Calculated properties

Formula	Symmetry	Case	Method	Remark	Result	lab value
Ga4Te2SeS	P3m1	-	HSE06 hybrid DFT	-	computed widest gap near the Fermi level 0.594 eV; computed gap between filled and empty levels 0.594 eV	-
coesite (SiO2)	C2/c	-	HSE06@PBE	-	computed widest gap near the Fermi level 7.584 eV; computed gap between filled and empty levels 7.584 eV	SiO2 (phase not stated): band gap 9.0 eV (indirect)
Sr2ZnN2	I4/mmm	Al substituting for Zn, 1 in 5	DFT (PBEsol)	-	computed widest gap near the Fermi level 0.226 eV; computed gap between filled and empty levels 0.000 eV	-
Ba2ZrPbO6	Fm-3m	Sr substituting for Ba, 1 in 8	r2SCAN meta-GGA	-	computed widest gap near the Fermi level 2.721 eV; computed gap between filled and empty levels 2.721 eV	-
monoclinic ordered Mg0.5Hg0.5I2	P21/m	V_Mg^{0} center, calculated in a cell of 24 atoms	PBE+D3	-	computed widest gap near the Fermi level 1.353 eV; computed gap between filled and empty levels 1.353 eV	-
hexagonal ordered In0.5Ga0.5Se	P-6m2	V_Se^{0} center (next to 3 In), calculated in a cell of 32 atoms	HSE06@PBE	-	computed widest gap near the Fermi level 0.782 eV; computed gap between filled and empty levels 0.782 eV	-
trigonal Pt4S3Se4Te	P3	V_Se^{0} center (site 1 of 2), calculated in a cell of 36 atoms	HSE06 hybrid DFT	doubtful: the k-mesh, or the interpolation on it, may be too coarse	computed widest gap near the Fermi level 0.268 eV; computed gap between filled and empty levels 0.268 eV	-
rutile F2Mg	P42/mnm	H_F center, sublattice concentration 1/16	DFT (PBEsol)	-	computed widest gap near the Fermi level 5.893 eV; computed gap between filled and empty levels 5.893 eV	undoped F2Mg (P42/mnm): band gap 12.4 eV (reflectance)
monoclinic LuO7ScSi2	C2	Cl_O center (site 4 of 4), sublattice concentration 1/21	PBEsol0	-	computed widest gap near the Fermi level 5.501 eV; computed gap between filled and empty levels 1.342 eV; net spin moment of the cell 1 μB; largest spin moment on one atom 0.512 μB	-
monoclinic ordered Ge1.5Si1.5N4	Pm	-	DFT (PBE)	-	computed widest gap near the Fermi level 3.379 eV; computed gap between filled and empty levels 3.379 eV	-
orthorhombic ordered Ta0.5Nb0.5N	Imm2	Hf_Ta center, sublattice concentration 1/9	DFT (PBEsol)	-	computed widest gap near the Fermi level 0.393 eV; computed gap between filled and empty levels 0.000 eV	-
monoclinic NbO5V	Cc	N_O center (site 3 of 5), with 5% nitrogen	DFT (PBEsol)	-	computed widest gap near the Fermi level 0.898 eV; computed gap between filled and empty levels 0.675 eV	-